Computed values

compound; symmetry; system; theory; result; experiment
Ag5IO6; R-3c; on the r2SCAN structure; G₀W₀@r²SCAN; calculated smallest direct gap 1.23 eV; band gap = 1.4 eV (optical)
Ba5(BO3)3F; Pnma; on the r2SCAN structure; r²SCAN0; calculated smallest direct gap 6.70 eV; optical gap = 5.3 eV (orthorhombic, Sr5(BO3)3F type, single crystal, 300 K, optical absorption)
Tl2Hg3Te4; C2/c; on the r2SCAN+rVV10 structure; r²SCAN0; calculated smallest direct gap 2.13 eV; optical gap = 0.9 eV (at an unstated temperature)
CuV2S4; Fd-3m; -; optB88-vdW; "longitudinal sound speed 5.86 km s⁻¹; transverse sound velocity 2.87 km s⁻¹; Debye temp. 373 K"; -
α-dimanganese trioxide; Pbca; -; DFT (PBE); calculated Eg 0.3 eV; Mn2O3 (ζ, perovskite, P-1): band gap = 0.45 eV (direct)
pyrophanite (manganese(II) titanate); R3̄; -; rVV10; formation enthalpy -2.6 eV per atom; formation enthalpy = -1358 kJ/mol (trigonal, 298 K)
rubidium iron molybdate (RbFeMo₂O₈); P3̄m1; -; r²SCAN+U; calculated Eg 2.9 eV; -
Zr₅Pb₃; P6₃/mcm; -; PET-MAD (a learned potential that was trained on r²SCAN), at its own relaxed structure and not DFT's; formation enthalpy -0.4 eV per atom; formation enthalpy = -404.8 kJ/mol (high-temperature direct synthesis calorimetry)
dysprosium(III) oxide (Dy₂O₃); Ia3̄; -; BLYP; formation enthalpy -3.7 eV per atom; formation enthalpy = -1863.1 kJ/mol (298 K)
cubic scandium trifluoride; -; -; SCAN; volume per atom 16 Å³/atom; volume = 16.15 Å³/atom (300 K, diffraction)
rocksalt potassium fluoride; -; -; vdW-DF2; frequency of the q = 0 transverse optical mode 194 cm⁻¹; zone-centre TO phonon = 191 cm⁻¹ (table mostly at 300 K)
tetragonal CsAuI₃ perovskite; I4/mmm; -; r2SCAN meta-GGA; volume per atom 43 Å³/atom; volume = 41.49 Å³/atom (297 K, diffraction)
NaBrO3; P213; -; AM05; volume per atom 16 Å³/atom; volume = 15.09 Å³/atom (diffraction)
Tl₂Cu₂SnS₄; Ibam; r2SCAN-optimized structure; HISS; calculated Eg 1.3 eV; band gap = 1.4 eV (powder)
sodium nitrite (NaNO₂); Imm2; -; r²SCAN, Reuss's bound, as under hydrostatic pressure; B0 29 GPa; bulk modulus = 21.9 GPa (single crystal, X-ray diffraction in a diamond anvil cell)
9R-BaRuO3; R-3m; -; revTPSS; calculated Eg 0.0 eV; -